Simulation summary

* CoNiO2 (space group C2/m, monoclinic): PBE magnetic moment per atom 0.00 Bohr magnetons per atom
* Co2NiCu2 (space group R3m, rhombohedral), -1.5% biaxial strain in the (0001) plane: LDA calculated Eg 0.00 eV
* BaSrZr2O6 (space group Cmcm, orthorhombic): mBJ (remark: doubtful) hole effective mass mh* harmonically averaged over directions 2.453 m_0
* RbBiO2 (space group R-3m): BLYP atomic volume 19.9 Å3/atom
* TiW (space group Cmmm, orthorhombic), +1.6% biaxial strain in the (010) plane, other dimensions held: EAM (force field) minimum optical phonon frequency ω_min at the Γ point (imaginary modes negative) 94.91 cm-1
* RuPdNi2Ge4 (space group Pm, monoclinic): PET-OMat-S (machine-learned potential) minimum optical phonon frequency ω_min at the Γ point (imaginary modes negative) 84.32 cm-1
* LaCuOSe (space group P4/nmm): PBE calculated smallest direct gap 1.501 eV [experimental value: band gap 2.8 eV (powder, diffuse reflectance absorption edge)]
* Au2Ag (space group P63/mmc): PBE+D4 DOS near EF (about ±0.2 eV) 0.255 states/eV per atom
* In (indium metal) (space group P6/mmm, hexagonal): PBEsol (remark: doubtful) ⟨dNN⟩ 3.034 Å, mean bond length between the In site and its 6 nearest neighbours 3.127 Å
* K3Cu3As2 (space group R-3m), -3% biaxial strain in the (0001) plane: PBE calculated Eg 1.16 eV
* Al (aluminium) (space group I4/mmm, tetragonal): PBEsol theoretical density 2.454 g/cm3, ⟨dNN⟩ 2.662 Å, lattice parameter along the a axis 2.804 Å, c 9.292 Å, mean bond length between the Al site and its 7 nearest neighbours 2.784 Å [experimental value: Al (Fm-3m): density 2.6989 g/cm³ (99.996% pure)]
* Li2PdO2 (space group Immm), -0.75% uniaxial strain along [010]: PBEsol atomic volume 10.2 Å3/atom [experimental value: unstrained Li2PdO2 (Immm): volume 10.41 Å³/atom (diffraction)]
* HfTi6N7 (space group I4/mmm, tetragonal), +2% biaxial strain in the (001) plane: PET-OMat-S (machine-learned potential) strain energy Es 13.80 meV atom⁻¹, average in-plane normal stress (+ tensile, − compressive) 10.55 GPa
* MgCd2ZnTe4 (space group P3m1, trigonal): r²SCAN calculated smallest direct gap 1.482 eV
* HfTi2TaSi8 (space group Pm, monoclinic), at 8 GPa: r²SCAN atomic volume 14.1 Å3/atom
* K2Hg3Pb2S8 (space group C2, monoclinic): r²SCAN+D3(BJ) calculated Eg 1.04 eV
* GeHg2SnO5 (space group P3m1, trigonal): r²SCAN+D3(BJ) ΔEf -1.01 eV per atom
* thortveitite (scandium pyrosilicate), +1% biaxial strain in the (001) plane: rigid-ion Morse (force field) atomic volume 11.8 Å3/atom [experimental value: unstrained Sc2Si2O7 (C2/m): volume 11.47 Å³/atom (diffraction)]
* α-gallium(III) fluoride, on the lattice of AlF3: PBE ⟨dNN⟩ 1.906 Å, mean bond length between the Ga site and its 6 nearest neighbours 1.906 Å
* h-boron nitride (space group P63/mmc, hexagonal), +1.5% biaxial strain in the (0001) plane: r²SCAN+rVV10 strain energy Es 12.99 meV atom⁻¹, average in-plane normal stress (+ tensile, − compressive) 15.74 GPa
* GeSi7 (space group Pm, monoclinic), +4.5% shear strain between [010] and [100]: PBEsol ⟨dNN⟩ 2.346 Å, shortest Si–X distance (X in the first shell) 2.339 Å, d_max from Si to its first coordination shell 2.407 Å
* delta-titanium(II) hydride (space group Fm-3m, cubic), -1.2% uniaxial strain along [111]: r²SCAN DOS near EF (about ±0.2 eV) 0.521 states/eV per atom, average vF 2.059 10⁵ m/s, strain energy Es -0.778 meV atom⁻¹, uniaxial normal stress (compression negative) 1.596 GPa
* MgZn4S5 (space group R3m, rhombohedral): PBEsol atomic volume 19.9 Å3/atom
* AgCuAl2 (space group P4mm, tetragonal): LDA DOS near EF (about ±0.2 eV) 0.352 states/eV per atom